V3MnP4O16 (Pm); PBE+U; volume 12 Å³ per atom
WMoCo6 (P-6m2), +1.5% uniaxial strain along [11-20]; SevenNet-0 (machine-learned potential); volume 12 Å³ per atom
monoclinic NbVWS$_8$ (No. 8); PBEsol; volume 27 Å³ per atom
tetragonal MoSiC$_2$ (No. 115), ε$_{biax}$ = +1% in the (001) plane; r2SCAN; volume 12 Å³ per atom
tetragonal lithium antimonide (Li$_3$Sb) (No. 123); LDA; volume 17 Å³ per atom; vs observed: Li3Sb (Fm-3m): volume = 17.64 Å³/atom (diffraction)
trigonal ordered Sn$_{0.125}$Si$_{0.875}$C (No. 156); SevenNet-0 (machine-learned potential); volume 11 Å³ per atom
MgTe3 (P-421m); PET-OMat-S (machine-learned potential); volume 35 Å³ per atom
tetragonal Mg$_2$CdZnO$_4$ (No. 123), -1% uniaxial deformation along [110]; PET-OMat-S (machine-learned potential); volume 11 Å³ per atom
monoclinic ordered PbS$_{0.8}$Se$_{0.2}$ (No. 12), ε$_{biax}$ = -1.5% in the (001) plane; PBE; volume 27 Å³ per atom
orthorhombic tantalum pentoxide (Ta$_2$O$_5$) (No. 65), ε$_{biax}$ = +1% in the (100) plane; PBE; volume 14 Å³ per atom; vs observed: unstrained Ta2O5 (Pmmm): volume = 12.73 Å³/atom (diffraction)
Ge3Sn (P-4m2); PET-OMAD-S (machine-learned potential); volume 26 Å³ per atom
hexagonal GST, +0.5% uniaxial deformation along [1$\bar{1}$00]; rev-vdW-DF2; volume 30 Å³ per atom